Within HISS, trigonal TlSiS<sub>3</sub> (#162) ((0001) plane strained biaxially by +1%) is found to have a calculated E<sub>g</sub> of 1.09 eV.
Within r²SCAN+D3(BJ)-ATM, trigonal Y<sub>3</sub>As<sub>2</sub>Bi (#164) is found to have a density of electronic states g(E) within roughly 0.2 eV on either side of the Fermi level of 0.161 states/eV per atom.
Within SOGGA, tetragonal Ba<sub>2</sub>HgP<sub>2</sub> (#139) is found to have a G<sub>VRH</sub> of 10.08 GPa, a VRH Young's modulus of 27.13 GPa, a second-order elastic constant C<sub>11</sub> of 63.39 GPa, a second-order elastic constant C<sub>12</sub> of 28.81 GPa, a second-order elastic constant C<sub>13</sub> of 2.37 GPa and a second-order elastic constant C<sub>33</sub> of 71.87 GPa.
Within DFT (PBEsol), Mg3CdS3Se (Cm) is found to have a static dielectric constant ε<sub>0</sub> of 7.5.
Within HSE06 hybrid DFT, cubic Re<sub>3</sub>Ga (#225) (remark: doubtful) is found to have a mean Fermi velocity ⟨v<sub>F</sub>⟩ of 3.827 10⁵ m/s.
Within DFT-LDA, tetragonal TiAlN<sub>2</sub> (#141) is found to have an average volume per atom of 8.7 Å3/atom.
Within DFT (PBEsol), AuAlSnS4 (I-4) is found to have an average electron effective mass of 0.19 m_e.
Within DFT (PBEsol), orthorhombic PtCd<sub>3</sub> (#47) (fixed PtAu<sub>3</sub> cell) is found to have an electron-phonon coupling constant λ of 0.205 and a mean free path of electrons at room temperature of 25.43 nm.
Within PET-OMat-S (machine-learned potential), cubic TiNiCuIn (#216) is found to have a polycrystalline longitudinal elastic wave velocity v<sub>l</sub> of 4.849 km s⁻¹, a transverse wave speed c<sub>T</sub> in a polycrystalline solid of 2.317 km s⁻¹ and a Debye temperature Θ<sub>D</sub> from the average sound velocity of 316.7 K.
Within HSE06 hybrid DFT, trigonal In<sub>3</sub>NAsSb (#156) (uniaxial strain ε = +0.5% along [1-100]) is found to have a density of electronic states g(E) within roughly 0.2 eV on either side of the Fermi level of 0.141 states/eV per atom.
tetragonal LaNiAl<sub>3</sub> (#119) (fixed LaNiGa<sub>3</sub> cell) was studied in DFT (PBEsol), where its frequency of the lowest Γ-point optical mode (negative values denote imaginary frequencies) equals 37.99 cm⁻¹.
Within r2SCAN meta-GGA, tetragonal GdCuOSe (#129) ([100] axis strained by +2.25%, remaining dimensions unchanged) is found to have a frequency of the lowest Γ-point optical mode (negative values denote imaginary frequencies) of 47.16 cm⁻¹.
In experiments on YMnSi (P4/nmm), a = 3.978, c = 7.152 Å (powder X-ray diffraction). YMnSi (P4/nmm) was studied in r²SCAN+D3(BJ), where its mass density equals 5.221 g cm⁻³, its average distance from each atom to its closest neighbor equals 2.599 angstrom, its lattice parameter a equals 3.888 angstrom, its lattice constant c equals 7.233 angstrom and its mean distance d<sub>avg</sub> of the 8 nearest atoms from the Y site equals 3.010 angstrom.
Within HSE06 hybrid DFT, cubic CdRuPdIn (#216) is found to have a calculated E<sub>g</sub> of 0.00 eV.
Experimentally, SnS2 (P-3m1) has a band gap of 2.28 eV (single crystal, p-type, halogen-free vapor transport, 5% excess sulfur). tetragonal SnS<sub>2</sub> (#139) was studied in HSE06 hybrid DFT, where its calculated E<sub>g</sub> equals 0.00 eV.
Within HLE17, tetragonal Mg<sub>4</sub>NiTl (#97) is found to have a density of electronic states g(E) within roughly 0.2 eV on either side of the Fermi level of 0.372 states/eV per atom.
trigonal InGa<sub>2</sub>AlP<sub>4</sub> (#156) was studied in r2SCAN meta-GGA (remark: without LO-TO splitting), where its highest optical phonon frequency at Γ equals 449 cm⁻¹.
cubic Cs<sub>3</sub>TeH (#221) was studied in r2SCAN meta-GGA, where its heat of formation equals -0.86 eV atom⁻¹.
Within DFT (PBEsol), MnP-type PdSi (Pnma) (-2.4% uniaxial strain along [001]) (remark: without LO-TO splitting) is found to have a highest optical phonon frequency at Γ of 384 cm⁻¹.
rhombohedral CsYIn<sub>2</sub>Br<sub>6</sub> (#146) was studied in PET-OMat-S (machine-learned potential), where its frequency of the lowest Γ-point optical mode (negative values denote imaginary frequencies) equals 25.73 cm⁻¹.
tetragonal YScIn<sub>2</sub>N<sub>4</sub> (#99) ((001) plane strained biaxially by +1%) was studied in HSE06 hybrid DFT (remark: without LO-TO splitting), where its highest optical phonon frequency at Γ equals 648 cm⁻¹.
rhombohedral BiSb (#160) was studied in HSE06 hybrid DFT, where its Γ-point frequency of the computational cell's topmost phonon branch equals 142.3 cm⁻¹ and its ΔE<sub>mix</sub> vs. R-3m Bi and R-3m Sb equals -7.222 meV atom⁻¹.
monoclinic ZrTiTa<sub>4</sub>Mo<sub>6</sub> (#12) (5 GPa) was studied in PET-OMat-S (machine-learned potential), where its average volume per atom equals 16.5 Å3/atom.
Within r2SCAN meta-GGA, rhombohedral Ba<sub>2</sub>CuO<sub>2</sub>F (#166) is found to have a calculated smallest direct gap of 2.548 eV.
Within BLYP, tetragonal Y<sub>6</sub>Pd<sub>2</sub>LiAg<sub>3</sub> (#107) (remark: doubtful: it includes the strain energy of another functional's geometry) is found to have a heat of formation of -0.52 eV atom⁻¹.
Ba4Mg2BiAsSb2 (Pm) was studied in DFT (PBEsol), where its average volume per atom equals 35.4 Å3/atom.
LuZnPO (R-3m) (-1.6% uniaxial strain along [1-100]) was studied in r2SCAN meta-GGA, where its energy difference ΔE with respect to the unstrained lattice equals 2.145 meV atom⁻¹ and its uniaxial stress (tension positive) equals -2.736 GPa.
Within evGW0@r²SCAN, rhombohedral Sn<sub>2</sub>GeSi (#160) ((0001) plane strained biaxially by -3%) is found to have a calculated E<sub>g</sub> of 0.52 eV.
Within r2SCAN meta-GGA, monoclinic InAl<sub>2</sub>GaAsSb<sub>3</sub> (#6) is found to have an average electron effective mass of 0.13 m_e.
Within PET-OMat-S (machine-learned potential), monoclinic K<sub>2</sub>NaTlI<sub>4</sub> (#10) is found to have an incompressibility of 13 GPa.
Within HSE06 hybrid DFT, PtAlF6 (C2/m) (remark: doubtful: the average over energy may be far from the value at the Fermi level itself, and can even change the other way) is found to have a density of electronic states g(E) within roughly 0.2 eV on either side of the Fermi level of 0.649 states/eV per atom.
Within SOGGA, TaWAu8 (Cmmm) is found to have a density of electronic states g(E) within roughly 0.2 eV on either side of the Fermi level of 0.439 states/eV per atom.